Computed values

When Nb5Se2S2 (C2/m) is calculated with DFT-r2SCAN, the phonon-limited resistivity at 300 K is 101.2 μΩ cm.

When MgGa2GeN4 (I-42m) (gap: HSE06, wavelength: 532, thickness: 500) is calculated with r²SCAN with independent particles and HSE06's gap, the spread of the onset of absorption between polarisations is 0.06 eV, the absorption coefficient at 532 nm is 0.00 per μm, the limiting solar efficiency of a film 500 nm thick is 1.3 %, the electronic permittivity by independent particles is 4.74 and the Abbe number is 24.6.

We ran DFT-r2SCAN on the (112) surface plane of Ca2LaAgF8 (I4/mmm) and found that its surface energy is 0.46 J/m2.

When B1 ScP is calculated with DFT-r2SCAN, the net moment is 0.00 μB/atom.

We ran DFT-r2SCAN on La2SiO5 (P21/c) (gap: own, wavelength: 589, thickness: 500) and found that its theoretical height of the onset of absorption above the band gap is 0.18 eV, its theoretical Kane energy of the transition across the least direct gap is 0.01 eV, its refractive index at 589 nm is 1.82 and its birefringence at 589 nm is 0.027. In experiments on it, the refractive index is 1.855 (at 589 nm, middle principal value).

We ran DFT-r2SCAN on the (107) surface of ZrNb2Pd9 (I4/mmm) and found that its work function is 4.10 eV.

We ran DFT-r2SCAN on Hf5NbC6 (C2/m) and found that its volume is 12.2 Å³/atom.

We ran G0W0 with spin-orbit coupling on wurtzite GaP (P6_3mc) and found that its theoretical band gap is 2.31 eV. Experiment gives GaP (P63mc) a band gap of 2.19 eV (nanostructure, film, 10 K, photoluminescence excitation).

We ran G0W0 with the Bethe-Salpeter equation (from r²SCAN) on CaSn2O4 (Imma) (remark: estimated for the indirect exciton, with the direct one at 2.75 eV) and found that its theoretical optical gap by G0W0 and the Bethe-Salpeter equation is 2.57 eV.

When Ra3Y4O9 (R32) is calculated with r²SCAN with the gap of HSE06, with independent particles, the highest principal long-wave refractive index is 1.99 and the energy of the single oscillator that stands for its dispersion is 9.1 eV.

We ran DFT-r2SCAN on the (001) surface plane of Sc5Tc (C2/m) and found that its surface energy is 1.17 J/m2.

We ran DFT-r2SCAN on Cu2ZnSiTe3S (Cm) and found that its lattice thermal conductivity along a at 300 K by the Boltzmann equation in r2SCAN is 6.05 W/(m K), its lattice thermal conductivity along b at 300 K by the Boltzmann equation in r2SCAN is 6.41 W/(m K), its lattice thermal conductivity along c at 300 K by the Boltzmann equation in r2SCAN is 5.91 W/(m K), its free path beyond which half of the heat is carried at 300 K by the Boltzmann equation in r2SCAN is 115.3 nm, its mean lattice thermal conductivity with one isotope of each element at 300 K by the Boltzmann equation in r2SCAN is 6.14 W/(m K) and its share of the heat-carrying phonons' scattering that is by four-phonon collisions at 300 K by the Boltzmann equation in r2SCAN is 11.4 %.